Computed values

YPtGe in P63/mmc, hexagonal was studied in a learned potential, which relaxed it where DFT didn't, where its MLFF-relaxed volume equals 19.30 Å3/atom, its ML-potential formation energy at its own relaxed geometry equals -1.135 eV/atom and its energy above the convex hull after relaxation with a machine-learned potential alone equals 71 meV per atom.

NdAl3C3 in R3m, rhombohedral was studied in r2SCAN+rVV10, where its volume per atom equals 13.2 Å3/atom.

Within r2SCAN+rVV10, Mn2Sb6Se11 in P-3m1, trigonal is found to have a crystal density of 5.54 g/cm³, a formation energy ΔEcp relative to the most competing phases of 37 meV per atom and a cohesive energy per atom of 3.20 eV/atom.

Within PBEsol+DMFT at 600 K, paramagnetic, MnV2O4 in I41/a (double counting: following, kelvin: 600) is found to have a PM-state E_gap (DMFT) of 0.8 eV, a largest screened local moment along one axis from paramagnetic DMFT of 4.8 μB and a largest DMFT instantaneous on-site magnetic moment (z component) of 4.84 μB.

DyPtSn in P-62m, hexagonal was studied in PBE (remark: 4f moments left out), where its magnetic moment per atom equals 0.00 Bohr magnetons per atom.

Within r2SCAN+rVV10, Cs8Se3 in Pm-3m, cubic is found to have a ΔEf of -1.03 eV/atom.

Within r2SCAN, Sc2OsB2 in P4/mbm, tetragonal is found to have a ΔEf of -0.62 eV/atom.

Experiment gives PrFeO3 (Pnma) a volume of 11.90 Å³/atom (diffraction). PrFeO3 in Pnma was studied in HSE06, where its volume per atom equals 12.0 Å3/atom.

Tm2In in P63/mmc, hexagonal (compare: mixture) was studied in RPBE (remark: 4f moments left out), where its maximum local magnetic moment (RPBE) equals 0.00 μB.

Sn5N2Se10 in I-4 was studied in HSE06, on r2SCAN's cells, where its HSE06 bandgap deformation potential dE_g/dlnV equals 1.34 eV.

Sr2Eu2P2O in I4/mmm, tetragonal was studied in r2SCAN+rVV10 (remark: the magnetic order is undecided), where its largest atomic magnetic moment equals 6.57 μB, its magnetization equals 0.93 T, its unsigned degree of spin polarisation at EF equals 80 % and its energy change from FM to the most stable non-FM ordering equals 0.0 meV per magnetic atom.

Within r2SCAN, LuNi3B2 in P6/mmm, hexagonal is found to have a shear modulus G of 107 GPa and an E-modulus of 274 GPa.

NaCl-type gadolinium monotelluride was studied in PBE, where its volume per atom equals 30.6 Å3/atom.

Within r2SCAN, Tl2OF2 in Pnma, orthorhombic is found to have a magnetic moment per atom of 0.00 Bohr magnetons per atom.

Within PBE, ThSiTe in I4/mmm, tetragonal is found to have a volume per atom of 26.7 Å3/atom.

PdBrF in P3m1, trigonal was studied in r2SCAN+rVV10, where its volume per atom equals 19.9 Å3/atom.